DFT results

MnRhGe (space group Pnma, #62)
functional: r2SCAN
formation energy from the elements: -0.51 eV atom⁻¹

AcRuO3 (space group Pnma, #62)
functional: r2SCAN
density ρ: 9.55 g/cm3
formation energy ΔEcp relative to the most competing phases: 54 meV per atom
cohesive energy: 6.04 eV atom⁻¹
N(EF): 0.44 per eV per atom

CdZn2Sn3O9 (space group P3c1, #158)
functional: HSE06
calculated bandgap: 2.81 eV

Li3InSiTeSe4 (space group P2_1, #4)
functional: r2SCAN
mean atomic volume: 25.8 Å³ per atom

Co3Al2Si (space group P-3m1, #164)
functional: r2SCAN
magnetic moment per atom: 0.24 Bohr magnetons per atom

MnCrHfO7 (space group R-3)
functional: r²SCAN+U+rVV10
bulk modulus K: 57 GPa

(2 1 0) KNaTlGaF6 surface (space group P4_2/mmc, #131)
functional: r2SCAN
γ_surf: 0.47 J m-2

(1 3 0) CaBe2Al2N4 surface (space group P4/m, #83)
functional: r2SCAN
VBM depth below vacuum: 4.28 eV

KTa3S6 (space group P-62m, #189)
functional: r2SCAN
magnetic moment per atom: 0.00 Bohr magnetons per atom

Zr3Ge2O10 (space group I41/a), ion: O, by: vacancy, directions: 1
functional: a learned potential (on structures that it relaxed and DFT didn't)
MLIP migration energy for vacancy-mediated O diffusion along the most favorable pathway: 1.02 eV

Cu2ZnSnS4 (space group I-42m, #121)
functional: r²SCANh
mean atomic volume: 19.8 Å³ per atom
observed: Cu2ZnSnS4 (I-4): volume = 20.02 Å³/atom (293 K, diffraction)

CaCu2O4 (space group Ibam)
functional: r2SCAN
formation energy from the elements: -1.44 eV atom⁻¹

wadeite-type K2HfSi3O9
functional: r2SCAN
bulk modulus K: 70 GPa

Hf4Zr8C8S5 (space group P-6m2, #187)
functional: r2SCAN
formation energy from the elements: -1.28 eV atom⁻¹

(0 1 0) VO2F surface (space group Cmcm, #63)
functional: r²SCAN+rVV10
γ_surf: 0.16 J m-2

Na7Li (space group P4/mmm), dilute Cu solute
functional: r2SCAN
remark: relaxed again to a c axis 6% shorter than its try's
dilute heat of solution of Cu: 1.12 eV
heat of solution of copper at its solubility limit: 1.18 eV
volume change per Cu solute atom: -43.5 Å3

ScPd2Al (space group I4/mmm)
functional: r2SCAN
modulus of rigidity: 48 GPa
Young's modulus (Y): 129 GPa

Ti3MoGa4 (space group I4/mmm, #139)
functional: PBEsol
mean atomic volume: 14.9 Å³ per atom

Sn3O2F2 (space group Pbcn, #60)
functional: r²SCAN+rVV10
modulus of rigidity: 15 GPa
Young's modulus (Y): 39 GPa

ordered KTa0.5Nb0.5Te2 (space group P-6m2, #187)
functional: the study of doping limits (r²SCAN+rVV10, against HSE06's band edges)
p-type pinning energy relative to the VBM: -1.43 eV
upper limit of the Fermi level under n-type doping, measured down from the CBM: 1.59 eV

NaHg2 (space group P6/mmm, #191), compare: elements
functional: RPBE
RPBE equilibrium volume: 28.84 Å³ per atom
ΔEf (RPBE): -0.069 eV atom⁻¹
observed: volume = 23.58 Å³/atom (diffraction), formation enthalpy = -18.7 kcal/mol (298 K)

Sc4SnO (space group C2/c, #15)
functional: r2SCAN
bulk modulus K: 81 GPa

BaLa26HfAs26 (space group Pm-3m)
functional: r²SCAN+rVV10
mean atomic volume: 25.7 Å³ per atom

La6Zn4O13 (space group Cm, #8)
functional: r²SCANh
mean atomic volume: 14.1 Å³ per atom

Ca2Cd15Al2Si6O32 (space group P-1, #2)
functional: r2SCAN
formation energy from the elements: -2.16 eV atom⁻¹

Ce6TaN8 (space group Fm-3m, #225)
functional: r2SCAN
bulk modulus K: 123 GPa

B2AsP (space group Pna2_1, #33), H interstitial (H_i)
functional: r²SCAN+rVV10, against HSE06's band edges
EC − ED: 1.29 eV
acceptor level above the VBM: 0.61 eV
trap depth of the deepest defect level, relative to the nearest band edge: 0.61 eV
E_f(H_i⁺, EF = E_VBM): 2.58 eV

wurtzite BeTe
functional: HSE06
calculated bandgap: 2.90 eV
observed: BeTe (zinc blende, F-43m): band gap = 2.8 eV (300 K, indirect, optical reflection)

BaYZr3Os2SnS (space group P4/nmm, #129)
functional: r2SCAN
formation energy from the elements: -1.02 eV atom⁻¹

(1 0 0) Ti3Bi surface (space group I4/mmm, #139)
functional: PBEsol
γ_surf: 1.39 J m-2

PbMo3S6 (space group P-6m2, #187)
functional: r²SCAN+rVV10
magnetic moment per atom: 0.00 Bohr magnetons per atom

SrLaInS4 (space group Pmc2_1, #26)
functional: the study of doping limits (r²SCAN+rVV10, against HSE06's band edges)
upper limit of the Fermi level under n-type doping, measured down from the CBM: 0.70 eV
p-type pinning energy relative to the VBM: 1.27 eV
lower of the n-type and p-type doping limits: 0.70 eV